{"compound": "Au6CuIn2", "space_group": "P42/mnm", "system": "(100) surface, 8.8 Å film", "method": "r2SCAN", "mean distance to the nearest neighbour [Å]": 2.681, "distance between the film's outermost nuclei [Å]": 7.882, "shortest distance between two atoms [Å]": 2.547}
{"compound": "AgCuCs₄As₂", "space_group": "C2/m", "method": "vdW-DF2", "volume [Å³ per atom]": 39.3}
{"compound": "(010) ZnCu₂SiSSe₃ surface", "space_group": "Cm", "system": "11.5 Å film", "method": "HSEsol", "calculated band gap [eV]": 2.15}
{"compound": "SrZn2P2", "space_group": "P-3m1", "experiment": "smallest direct gap 1.89 eV (powder, diffuse reflectance)", "method": "HLE16", "calculated smallest direct gap [eV]": 1.770}